First-principles data

ZrFe5 [F-43m] was studied in r2SCAN+rVV10, where its electronic DOS in a window of about ±0.4 eV centered on the Fermi energy equals 0.396 states/eV per atom, its spin polarisation in the vicinity of the Fermi level equals -24.64 % and its largest atomic spin magnetic moment equals 3.057 μ_B.
Within HSE06, chalcopyrite CuAlSe2 [I-42d] (+2.25% uniaxial strain along [110]) (remark: without LO-TO splitting) is found to have a highest-frequency Γ mode without LO–TO splitting of 365 cm-1.
Within PBEsol+D3, CaGaH5 [F-43m, no. 216] is found to have an average electron effective mass of 0.35 m₀.
VMn2 [I4/mmm, no. 139] was studied in MS-B86bl, where its electronic DOS in a window of about ±0.2 eV centered on the Fermi energy equals 1.086 states/eV per atom and its avg. Fermi velocity vF equals 3.266 10⁵ m/s.
oP10-chromium tetraboride was studied in r2SCAN, where its bulk modulus equals 286 GPa. In experiments on it, the bulk modulus is 232 GPa.
Within LDA, InGaN2 [P3m1, no. 156] (-3% uniaxial deformation along [0001], cell otherwise fixed) is found to have a theoretical E_gap of 0.53 eV. Experiment gives In0.5Ga0.5N (alloy, wurtzite, P63mc) a band gap of 1.75 eV (film, 295 K, optical absorption).
Cd9Li [P4/mmm] was studied in MACE-MPA-0 (machine-learned potential) (remark: without LO-TO splitting), where its highest-frequency Γ mode without LO–TO splitting equals 293 cm-1.
KGeAs [R3m, no. 160] was studied in SG4, where its ΔEf equals -0.27 eV per atom.